Simulation summary

According to r2SCAN, A-type lanthanum(III) oxide has a mean coefficient of linear thermal expansion at 1000 K of 14.4 ppm/K.

At the r2SCAN level, Ti7VN8 in Fm-3m, #225 shows a mean coefficient of linear thermal expansion at 1000 K of 9.1 ppm/K and a mean coefficient of linear thermal expansion at 1300 K of 9.3 ppm/K.

At the r2SCAN level, GaO in P41212 shows a mean coefficient of linear thermal expansion at 100 K of -2.3 ppm/K, a mean coefficient of linear thermal expansion at 200 K of -1.1 ppm/K, a mean coefficient of linear thermal expansion at 300 K of 0.0 ppm/K, a mean coefficient of linear thermal expansion at 400 K of 0.7 ppm/K, a mean coefficient of linear thermal expansion at 500 K of 1.2 ppm/K and a mean coefficient of linear thermal expansion at 700 K of 1.6 ppm/K.

At the r2SCAN level, Pd4S (tetrapalladium sulfide) in P-42_1c, #114 shows a mean coefficient of linear thermal expansion at 100 K of 11.8 ppm/K, a mean coefficient of linear thermal expansion at 200 K of 14.9 ppm/K, a mean coefficient of linear thermal expansion at 300 K of 15.7 ppm/K, a mean coefficient of linear thermal expansion at 400 K of 16.0 ppm/K, a mean coefficient of linear thermal expansion at 500 K of 16.2 ppm/K and a mean coefficient of linear thermal expansion at 700 K of 16.4 ppm/K.

According to r2SCAN, Ti3NbN4 in Pm-3m, #221 has a mean coefficient of linear thermal expansion at 100 K of 3.2 ppm/K, a mean coefficient of linear thermal expansion at 200 K of 6.1 ppm/K, a mean coefficient of linear thermal expansion at 300 K of 7.7 ppm/K, a mean coefficient of linear thermal expansion at 400 K of 8.5 ppm/K, a mean coefficient of linear thermal expansion at 500 K of 9.0 ppm/K and a mean coefficient of linear thermal expansion at 700 K of 9.5 ppm/K.

According to r2SCAN, Sr2Zr7O16 in R-3 has a mean coefficient of linear thermal expansion at 1000 K of 9.1 ppm/K and a mean coefficient of linear thermal expansion at 1300 K of 9.2 ppm/K.

At the r2SCAN level, AgCu2PS4 in Pmn2_1, #31 shows a mean coefficient of linear thermal expansion at 100 K of 7.3 ppm/K, a mean coefficient of linear thermal expansion at 200 K of 11.3 ppm/K, a mean coefficient of linear thermal expansion at 300 K of 12.8 ppm/K, a mean coefficient of linear thermal expansion at 400 K of 13.4 ppm/K, a mean coefficient of linear thermal expansion at 500 K of 13.7 ppm/K and a mean coefficient of linear thermal expansion at 700 K of 14.0 ppm/K.

At the r2SCAN+rVV10 level, wurtzite CdSe in P63mc shows a mean coefficient of linear thermal expansion at 1300 K of 3.6 ppm/K.

At the r2SCAN level, SrPdSn3 in I4mm, #107 shows a mean coefficient of linear thermal expansion at 1000 K of 15.3 ppm/K.

According to r2SCAN+U, melilite-type Sr2MnGe2O7 has a mean coefficient of linear thermal expansion at 100 K of 8.7 ppm/K, a mean coefficient of linear thermal expansion at 200 K of 11.4 ppm/K, a mean coefficient of linear thermal expansion at 300 K of 12.6 ppm/K, a mean coefficient of linear thermal expansion at 400 K of 13.2 ppm/K, a mean coefficient of linear thermal expansion at 500 K of 13.6 ppm/K and a mean coefficient of linear thermal expansion at 700 K of 14.0 ppm/K.

According to r2SCAN+rVV10, LaAuSb in P6_3/mmc, #194 has a mean coefficient of linear thermal expansion at 100 K of 10.9 ppm/K, a mean coefficient of linear thermal expansion at 200 K of 12.5 ppm/K, a mean coefficient of linear thermal expansion at 300 K of 12.8 ppm/K, a mean coefficient of linear thermal expansion at 400 K of 12.9 ppm/K, a mean coefficient of linear thermal expansion at 500 K of 13.0 ppm/K and a mean coefficient of linear thermal expansion at 700 K of 13.0 ppm/K.

According to r2SCAN, Sr3SiO5 (strontium oxyorthosilicate) in P4/ncc, #130 has a mean coefficient of linear thermal expansion at 100 K of 6.2 ppm/K, a mean coefficient of linear thermal expansion at 200 K of 8.7 ppm/K, a mean coefficient of linear thermal expansion at 300 K of 9.8 ppm/K, a mean coefficient of linear thermal expansion at 400 K of 10.4 ppm/K, a mean coefficient of linear thermal expansion at 500 K of 10.7 ppm/K and a mean coefficient of linear thermal expansion at 700 K of 11.1 ppm/K.

According to r2SCAN, HfNi5 in F-43m, #216 has a mean coefficient of linear thermal expansion at 100 K of 6.6 ppm/K, a mean coefficient of linear thermal expansion at 200 K of 9.5 ppm/K, a mean coefficient of linear thermal expansion at 300 K of 10.3 ppm/K, a mean coefficient of linear thermal expansion at 400 K of 10.7 ppm/K, a mean coefficient of linear thermal expansion at 500 K of 10.8 ppm/K and a mean coefficient of linear thermal expansion at 700 K of 11.0 ppm/K.

At the r2SCAN level, CdSiP2 (cadmium silicon diphosphide) in I-42d, #122 shows a mean coefficient of linear thermal expansion at 100 K of 1.5 ppm/K, a mean coefficient of linear thermal expansion at 200 K of 3.9 ppm/K, a mean coefficient of linear thermal expansion at 300 K of 5.1 ppm/K, a mean coefficient of linear thermal expansion at 400 K of 5.7 ppm/K, a mean coefficient of linear thermal expansion at 500 K of 5.9 ppm/K and a mean coefficient of linear thermal expansion at 700 K of 6.2 ppm/K. When it is measured, the linear thermal expansion coefficient is 11 10⁻⁶/K (along a, 300 to 570 K).

According to r2SCAN, Cu4SnP10 in R3m, #160 has a mean coefficient of linear thermal expansion at 100 K of 5.2 ppm/K, a mean coefficient of linear thermal expansion at 200 K of 8.2 ppm/K, a mean coefficient of linear thermal expansion at 300 K of 9.6 ppm/K, a mean coefficient of linear thermal expansion at 400 K of 10.2 ppm/K, a mean coefficient of linear thermal expansion at 500 K of 10.5 ppm/K and a mean coefficient of linear thermal expansion at 700 K of 10.8 ppm/K.

At the r2SCAN level, τ-boride V2Co21B6 shows a mean coefficient of linear thermal expansion at 1000 K of 10.9 ppm/K and a mean coefficient of linear thermal expansion at 1300 K of 11.0 ppm/K.

At the r2SCAN level, LaPt in Cmcm shows a mean coefficient of linear thermal expansion at 100 K of 10.4 ppm/K, a mean coefficient of linear thermal expansion at 200 K of 11.5 ppm/K, a mean coefficient of linear thermal expansion at 300 K of 11.8 ppm/K, a mean coefficient of linear thermal expansion at 400 K of 11.9 ppm/K, a mean coefficient of linear thermal expansion at 500 K of 12.0 ppm/K and a mean coefficient of linear thermal expansion at 700 K of 12.1 ppm/K.

At the r2SCAN level, Ta4N5 in I4/m, #87 shows a mean coefficient of linear thermal expansion at 1000 K of 7.1 ppm/K and a mean coefficient of linear thermal expansion at 1300 K of 7.2 ppm/K.

At the r2SCAN level, hafnon (hafnium orthosilicate) shows a mean coefficient of linear thermal expansion at 100 K of 0.9 ppm/K, a mean coefficient of linear thermal expansion at 200 K of 2.0 ppm/K, a mean coefficient of linear thermal expansion at 300 K of 2.8 ppm/K, a mean coefficient of linear thermal expansion at 400 K of 3.4 ppm/K, a mean coefficient of linear thermal expansion at 500 K of 3.7 ppm/K and a mean coefficient of linear thermal expansion at 700 K of 4.1 ppm/K. In the lab, HfSiO4 (I41/amd) shows a linear thermal expansion coefficient of 2.77 10⁻⁶/K (polycrystal, 298 K, high-temperature XRD).

According to r2SCAN, monoclinic zinc diphosphide has a mean coefficient of linear thermal expansion at 1000 K of 8.3 ppm/K and a mean coefficient of linear thermal expansion at 1300 K of 8.4 ppm/K.

At the r2SCAN+rVV10 level, wurtzite zinc telluride shows a mean coefficient of linear thermal expansion at 100 K of 4.9 ppm/K, a mean coefficient of linear thermal expansion at 200 K of 7.5 ppm/K, a mean coefficient of linear thermal expansion at 300 K of 8.2 ppm/K, a mean coefficient of linear thermal expansion at 400 K of 8.4 ppm/K, a mean coefficient of linear thermal expansion at 500 K of 8.5 ppm/K and a mean coefficient of linear thermal expansion at 700 K of 8.6 ppm/K. When ZnTe (zincblende, F-43m) is measured, the linear thermal expansion coefficient is 8.4 10⁻⁶/K (300 K).

At the r2SCAN level, ZrAl8C7 in R-3m shows a mean coefficient of linear thermal expansion at 100 K of 1.8 ppm/K, a mean coefficient of linear thermal expansion at 200 K of 4.2 ppm/K, a mean coefficient of linear thermal expansion at 300 K of 5.9 ppm/K, a mean coefficient of linear thermal expansion at 400 K of 6.9 ppm/K, a mean coefficient of linear thermal expansion at 500 K of 7.4 ppm/K and a mean coefficient of linear thermal expansion at 700 K of 8.0 ppm/K.

At the r2SCAN level, LaFeSi in P4/nmm, #129 shows a mean coefficient of linear thermal expansion at 100 K of 7.2 ppm/K, a mean coefficient of linear thermal expansion at 200 K of 9.9 ppm/K, a mean coefficient of linear thermal expansion at 300 K of 10.8 ppm/K, a mean coefficient of linear thermal expansion at 400 K of 11.2 ppm/K, a mean coefficient of linear thermal expansion at 500 K of 11.4 ppm/K and a mean coefficient of linear thermal expansion at 700 K of 11.6 ppm/K.

At the r2SCAN level, Al6C3N2 in R-3m, #166 shows a mean coefficient of linear thermal expansion at 1300 K of 7.2 ppm/K.

According to r2SCAN+U, GdTiO3 in Pnma has a mean coefficient of linear thermal expansion at 100 K of 3.7 ppm/K, a mean coefficient of linear thermal expansion at 200 K of 7.2 ppm/K, a mean coefficient of linear thermal expansion at 300 K of 8.8 ppm/K, a mean coefficient of linear thermal expansion at 400 K of 9.6 ppm/K, a mean coefficient of linear thermal expansion at 500 K of 10.0 ppm/K and a mean coefficient of linear thermal expansion at 700 K of 10.3 ppm/K.

According to r2SCAN, C49 titanium disilicide has a mean coefficient of linear thermal expansion at 100 K of 3.5 ppm/K, a mean coefficient of linear thermal expansion at 200 K of 7.8 ppm/K, a mean coefficient of linear thermal expansion at 300 K of 9.5 ppm/K, a mean coefficient of linear thermal expansion at 400 K of 10.2 ppm/K, a mean coefficient of linear thermal expansion at 500 K of 10.5 ppm/K and a mean coefficient of linear thermal expansion at 700 K of 10.9 ppm/K. Experimentally, TiSi2 (C49, Cmcm) has a linear thermal expansion coefficient of 10.9 10⁻⁶/K (343 to 643 K, from film stress on Si and sapphire substrates, substrate curvature).

According to r2SCAN, Zr5ZnSb3 in P6_3/mcm, #193 has a mean coefficient of linear thermal expansion at 1000 K of 9.8 ppm/K and a mean coefficient of linear thermal expansion at 1300 K of 9.9 ppm/K.

At the r2SCAN level, beta-PbO2 in P42/mnm shows a mean coefficient of linear thermal expansion at 100 K of 0.7 ppm/K, a mean coefficient of linear thermal expansion at 200 K of 2.9 ppm/K, a mean coefficient of linear thermal expansion at 300 K of 4.3 ppm/K, a mean coefficient of linear thermal expansion at 400 K of 5.1 ppm/K, a mean coefficient of linear thermal expansion at 500 K of 5.5 ppm/K and a mean coefficient of linear thermal expansion at 700 K of 6.0 ppm/K. Measurements on it find a linear thermal expansion coefficient of 7.9 10⁻⁶/K (298 to 366 K).

At the r2SCAN level, TiCrP in P-62m shows a mean coefficient of linear thermal expansion at 100 K of 4.6 ppm/K, a mean coefficient of linear thermal expansion at 200 K of 9.2 ppm/K, a mean coefficient of linear thermal expansion at 300 K of 10.9 ppm/K, a mean coefficient of linear thermal expansion at 400 K of 11.6 ppm/K, a mean coefficient of linear thermal expansion at 500 K of 12.0 ppm/K and a mean coefficient of linear thermal expansion at 700 K of 12.4 ppm/K.

According to r2SCAN, Heusler Co2MnSn has a mean coefficient of linear thermal expansion at 1000 K of 13.3 ppm/K and a mean coefficient of linear thermal expansion at 1300 K of 13.8 ppm/K.

At the r2SCAN level, ZrCuGe2 in P4/nmm, #129 shows a mean coefficient of linear thermal expansion at 1000 K of 11.8 ppm/K.

According to r2SCAN+U, Y2Mo2O7 in I4_1/a, #88 has a mean coefficient of linear thermal expansion at 100 K of 5.5 ppm/K, a mean coefficient of linear thermal expansion at 200 K of 8.3 ppm/K, a mean coefficient of linear thermal expansion at 300 K of 9.6 ppm/K, a mean coefficient of linear thermal expansion at 400 K of 10.3 ppm/K, a mean coefficient of linear thermal expansion at 500 K of 10.6 ppm/K and a mean coefficient of linear thermal expansion at 700 K of 11.0 ppm/K.